First-principles data

Crystal & Symmetry & System & Method & Remark & Total magnetic moment per atom [Bohr magnetons per atom] & lab value \\
\hline
MnMgC$_{2}$O$_{6}$ & R$\bar{3}$ & -0.5% biaxial strain in the (10-10) plane & PBEsol & - & 0.50 & - \\
MnB$_{2}$ & Cmmm & - & AM05+SOC & not the ground state & 0.65 & MnB2 (AlB2 type, P6/mmm): saturation moment per atom 0.0833 μB (bulk magnetic measurements) \\
CoBaSO & P2$_{1}$/m & - & OFR2 & - & 0.00 & - \\
Ca2FeO2F2 & I4/mmm & - & LDA+U & - & 0.57 & - \\
WTi2S5Te & P3m1 & - & PBEsol & - & 0.00 & - \\
L12-ordered NiPt$_{3}$ & - & +6.75% shear strain between [110] and [001] & PBEsol & - & 0.29 & - \\
MnCaSi$_{2}$O$_{6}$ & R$\bar{3}$ & -3% uniaxial strain along [11-20], other dimensions held & r2SCAN & - & 0.50 & - \\
IrMn$_{3}$Hf$_{2}$ & R$\bar{3}$m & - & PBEsol+SOC & not the ground state & 0.91 & - \\
NiPt$_{4}$Co & P4/mmm & +2.25% uniaxial strain along [100], other dimensions held & LDA & - & 0.62 & - \\
SnTi$_{2}$Mg & P4/mmm & on the lattice of MgSc2Sn & LDA & doubtful & 0.00 & - \\
quaternary Heusler CoFeVSi & - & - & r²SCAN-L & - & 0.50 & CoFeVSi (alloy, Fm-3m): saturation moment per atom 0.525 μB (film, 10 K, saturation magnetisation) \\
Pt$_{3}$CoO$_{6}$ & Cmmm & at 4 GPa & r²SCANh & not the ground state & 0.30 & - \\
NiCuO$_{2}$ & C2/m & +1% biaxial strain in the (001) plane & r2SCAN & doubtful & 0.25 & - \\
Sc2Co3Pt & R-3m & - & WC & - & 0.50 & - \\
V$_{2}$MgI$_{6}$ & C2/m & - & rVV10 & - & 0.67 & - \\
Ba$_{2}$CoI$_{6}$ & C2/m & - & PBEsol+SOC & - & 0.33 & - \\